Computed values

L10 MnPd [P4/mmm] was studied in rSCAN, where its computed band gap equals 0.00 eV.
A sheet of Nb2S3Se was studied in rSCAN, where its average DOS within approximately ±0.2 eV of the Fermi level equals 0.782 states/eV per atom.
Within HSE06@PBE, CdSn2ZnO4 [P4mm] (at a pressure of 1.5 GPa) is found to have a computed band gap of 1.55 eV.
Within DFT-LDA, Hf2ZrNb3N6 [P3m1] (+2% biaxial strain in the (0001) plane) is found to have an average DOS within approximately ±0.4 eV of the Fermi level of 0.393 states/eV per atom, an E_strain of 13.24 meV/atom and an average in-plane stress (σ_xx + σ_yy)/2 (tensile > 0) of 9.649 GPa.
Within PET-OMat-S (machine-learned potential), SnHfO4 [Cmmm] is found to have an average volume per atom of 12.7 Å^3/atom.
Within HSE06@PBE, In3GaP4 [P-43m] ((111) in-plane biaxial strain of -2.4%) is found to have a computed band gap of 1.44 eV. Measurements on In0.75Ga0.25P (P63mc) find a band gap of 1.6 eV (nanostructure, 10 K, photoluminescence assigned to band-to-band emission).
Ru5Ga3 [Cmmm] was studied in DFT (PBE), where its formation energy equals -0.10 eV/atom.
Within DFT-LDA, MgSnO2 [P4mm] is found to have an average volume per atom of 16.6 Å^3/atom.
HfTiN2 [Pmmn] ((001) in-plane biaxial strain of +0.75%) was studied in DFT (PBE), where its average DOS within approximately ±0.2 eV of the Fermi level equals 0.378 states/eV per atom, its E_strain equals 2.018 meV/atom and its average in-plane stress (σ_xx + σ_yy)/2 (tensile > 0) equals 4.016 GPa.
Ga2TeSe [P3m1] was studied in DFT-LDA, where its incompressibility equals 31 GPa.
Mn2CoNiGe2 [P-6m2] ((0001) in-plane biaxial strain of -1.5%) was studied in DFT (PBEsol), where its cell length a equals 3.965 Å, its lattice parameter c equals 5.143 Å, its ρ_calc equals 8.839 g cm⁻³, its average nearest-neighbor distance ⟨d_NN⟩ equals 2.377 Å, its minimum first-shell distance around Mn equals 2.552 Å and its maximum first-shell Mn–neighbour separation r_max equals 2.630 Å.
Within SevenNet-0+D3(BJ) (machine-learned potential), Sc2ZrSiO7 [Cmc21] is found to have a formation energy of -3.14 eV/atom.
tetragonal germanium(IV) oxide was studied in DFT (PBEsol), where its relative energy vs. the C2/c polymorph equals -126.4 meV/atom.
SnPb2CGe2 [I-4m2] was studied in AM05, where its average DOS within approximately ±0.2 eV of the Fermi level equals 0.272 states/eV per atom.
In2GaAlSe6 [R3] was studied in MACE-MPA-0 (machine-learned potential), where its average volume per atom equals 24.2 Å^3/atom.
Within rigid-ion Morse (force field), GeSi2O6 [C222] (under uniaxial strain of +3% in the [001] direction) is found to have an E_strain of 3.776 meV/atom and an applied uniaxial stress (σ > 0 for tension) of 2.833 GPa.
An isolated sheet of stannic selenide (SnSe2) (biaxially strained in plane by +1.5%) was studied in DFT (PBEsol), where its direction-averaged hole mass m_h (harmonic mean) equals 0.354 m₀, its E_strain equals 4.185 meV/atom and its avg. in-plane σ_2D (tension > 0) equals 1.131 N/m.
Al2PAs [R3m] (-1.2% biaxial strain in the (0001) plane) was studied in DFT (PBEsol), where its static relative permittivity equals 10.9.
Fe5PtNi4 [P4/mmm] was studied in SevenNet-0 (machine-learned potential), where its average volume per atom equals 11.9 Å^3/atom.
Zn2SSe [P3m1] ((0001) in-plane biaxial strain of +2%) was studied in Stillinger-Weber (force field), where its E_strain equals 7.033 meV/atom and its average in-plane stress (σ_xx + σ_yy)/2 (tensile > 0) equals 2.591 GPa.
Within DFT (PBE), Pt2Hg3Sn [R3m] is found to have an average volume per atom of 23.0 Å^3/atom.
Within PW91, AlB2Sb2P [P3m1] is found to have an average DOS within approximately ±0.4 eV of the Fermi level of 0.218 states/eV per atom.
Within PET-MAD-S 1.6 (machine-learned potential), ferroelectric lithium metatantalate [R3c] ((0001) biaxial strain, ε_∥ = +1%, ε_⊥ = 0) is found to have an E_strain of 1.770 meV/atom and an average in-plane stress (σ_xx + σ_yy)/2 (tensile > 0) of 2.655 GPa.
CaCuOS [Pmmm] was studied in CHGNet 0.3.0 (machine-learned potential) (remark: doubtful: it relaxed to a cell whose proportions differ from the given one's by over 8%), where its average volume per atom equals 17.0 Å^3/atom.